Calculated properties

Q: What does HSEsol give for a (11-20) film of CaCu2Al (about 10 Å thick, with Si for the outermost Al)?
A: The density of states within about 0.2 eV of the Fermi level is 0.309 states/eV per atom.

Task: estimate the GGA-PBEsol result for Fe₂Mn in P3̄m1, no. 164.
Answer: elastic constant C44 90.64 GPa, largest spin moment on one atom 2.023 μB, Poisson's ratio (Hill average) 0.305, longitudinal speed of sound in a polycrystal 6.729 km/s, transverse speed of sound in a polycrystal 3.565 km/s and elastic Debye temperature 538.4 K

Task: estimate the DFT-LDA result for a neutral vacancy on the yttrium sublattice in a sheet of YI₃ (I-rich environment, 32 atoms per supercell) (remark: doubtful: it includes the strain energy of another functional's geometry).
Answer: formation energy 0.12 eV

Task: estimate the r²SCAN result for a film with its surfaces parallel to the (001) planes of IrSbAs (film thickness ~9 Å, plane indexed on the ordered lattice, Bi replacing the outermost As atoms).
Answer: density of states within about 0.2 eV of the Fermi level 0.432 states/eV per atom

Task: estimate the GGA-PBEsol result for a (110) slab of tetragonal MoO₂ (thickness t = 9.8 Å).
Answer: net magnetic moment 0.27 μB/atom

Q: What does GGA-PBEsol give for a neutral vacancy on the sulfur sublattice (4-fold site) in Fe₃S₈ in R3̄, no. 148 (33 atoms/cell)?
A: The mean outward shift of the defect site's first shell of neighbours is 0.028 Å and the largest shift of a host atom is 0.238 Å.

Q: What does r²SCAN give for a neutral tin-on-zirconium antisite defect in Hf₂Zr₂SnS₁₀ in P1̄, no. 2 (30 atoms/cell)?
A: The computed widest gap near the Fermi level is 1.016 eV and the computed gap between filled and empty levels is 1.016 eV.

Q: What does r²SCAN give for the (001) surface of Cu2ZrSSeTe in C2/m (21.1 Å film)?
A: The surface energy is 0.39 J/m2.

Q: What does r2SCAN+D3(BJ) give for an oxygen substitutional on fluorine (site 1 of 3) in MgAu₂F₈ in C2/m, no. 12 (on 1 of 24 sublattice sites)?
A: The net spin moment of the cell is 1 μB and the largest spin moment on one atom is 0.766 μB.

Q: What does GGA-PBEsol give for O substituting for F in PrSF in P4/nmm (12.5% O)?
A: The lattice constant a is 3.871 Å, the lattice constant c is 6.849 Å, the mean distance from the doped site to its 8 nearest neighbours is 2.589 Å and the change in volume per atom is -1.192 %.

Task: estimate the GGA-PBEsol result for a (100) slab of Ca₂CdBi₂ in Cmc2₁, no. 36 (thickness t = 7.1 Å).
Answer: ionization energy 3.97 eV

Q: What does r²SCAN give for TbAu₂Si₂ in I4/mmm, no. 139?
A: The density of states within about 0.4 eV of the Fermi level is 0.760 states/eV per atom, the spin polarisation near the Fermi level is -66.94 % and the largest spin moment on one atom is 5.846 μB.
Experimentally, it has an ordered moment of 8.7 μB (for Tb).

Task: estimate the r2SCAN+SOC result for a tantalum substitutional on molybdenum (next to 3 Mo, 1 Ti and 12 V) in TiV₈Mo₃ in P3m1, no. 156 (on 1 of 9 sublattice sites).
Answer: density of states within about 0.4 eV of the Fermi level 0.751 states/eV per atom

Task: estimate the LAK result for an isolated sheet of HfTeSe₄ in P2/m, no. 10 (thickness of 4 layers).
Answer: ionization energy 5.61 eV

Q: What does HSE give for a (001) slab of ScFe₄Si₂ in P4₂/mnm, no. 136 (thickness t = 7.4 Å)?
A: The computed band gap is 0.00 eV.

Q: What does r2SCAN+SOC give for a neutral Hf vacancy in HfPTe in C2/m (30-atom cell, from the pure elements) (remark: doubtful: it includes the strain energy of another functional's geometry)?
A: The formation energy is 4.90 eV.

Q: What does SG4 give for a zirconium substitutional on scandium in MgScNiCu in F4̄3m, no. 216 (on 1 of 8 sublattice sites)?
A: The density of states within about 0.4 eV of the Fermi level is 0.666 states/eV per atom.

Q: What does BEEF-vdW give for Fe₂PtNiN in P4/mmm, no. 123?
A: The density of states within about 0.4 eV of the Fermi level is 0.822 states/eV per atom, the spin polarisation near the Fermi level is -63.82 % and the largest spin moment on one atom is 2.685 μB.

Q: What does MACE-MPA-0 (machine-learned potential) give for LiCuNb₂Se₆ in R3, no. 146?
A: The formation energy is -0.63 eV/atom.

Q: What does evGW0@r2SCAN give for KF in Pm-3m?
A: The computed widest gap near the Fermi level is 10.74 eV and the computed gap between filled and empty levels is 10.74 eV.
Measurements on KF (Fm-3m) find a band gap of 10.8 eV.

Task: estimate the PET-OMAD-S+D3(BJ) (machine-learned potential) result for a neutral vacancy on the aluminum sublattice (site 1 of 2) in In₃AlAs₄ in Pm, no. 6 (supercell size: 32 atoms, reference: pure elements).
Answer: formation energy 3.31 eV

Q: What does r2SCAN+D3(BJ) give for a neutral S-on-Se antisite (site 2 of 2) in In3Se2S in C2/m (36-atom cell, from the pure elements)?
A: The formation energy is -0.21 eV.

Task: estimate the r2SCAN-L result for the neutral helium interstitial in Cr₂Ta₂C₃ in P1̄, no. 2 (35 atoms/cell).
Answer: density of states within about 0.4 eV of the Fermi level 0.515 states/eV per atom

Task: estimate the r²SCAN result for a (010) slab of CuZn₃Ga in Cmcm, no. 63 (thickness t = 11.5 Å).
Answer: work function 4.15 eV

Task: estimate the HSE result for Sn substituting for Ga (9-fold site) in SrAu6Ga4 in P-6m2 (1 in 12).
Answer: substitution energy 0.32 eV

Q: What does SevenNet-l3i5+D3(BJ) (machine-learned potential) give for an isolated sheet of GaBNP in C2/m, no. 12 (thickness of 2 layers)?
A: The cleavage energy is 0.83 J/m2.

Q: What does MS-PBEl give for a (100) slab of RbNa₂SbO₄ in I4̄2m, no. 121 (thickness t = 8.9 Å)?
A: The electron affinity is 3.11 eV.

Task: estimate the PET-OMat-S (machine-learned potential) result for a neutral iridium-on-chromium antisite defect in CrIr₃ in P6₃/mmc, no. 194 (Ir-rich environment, 24 atoms per supercell).
Answer: formation energy 0.36 eV

Q: What does r²SCAN give for a neutral tin-on-germanium antisite defect (site 5 of 10) in SnGe₅ in P3m1, no. 156 (48 atoms/cell)?
A: The mean outward shift of the defect site's first shell of neighbours is 0.112 Å and the largest shift of a host atom is 0.139 Å.

Task: estimate the GGA-PBEsol result for VNi2Al3 in P4/mmm.
Answer: formation energy -0.51 eV/atom

Task: estimate the HSE result for S substituting for O (next to 1 Mg and 3 Ti) in karrooite (MgTi2O5) in Cmcm (1 in 30).
Answer: lattice constant a 3.798 Å, lattice constant b 9.744 Å, lattice constant c 9.991 Å, mean distance from the doped site to its 4 nearest neighbours 2.358 Å and change in volume per atom 2.513 %

Q: What does optB86b-vdW give for BiAs3S6 in P21/m (remark: doubtful: it includes the strain energy of another functional's geometry)?
A: The formation energy is -0.29 eV/atom.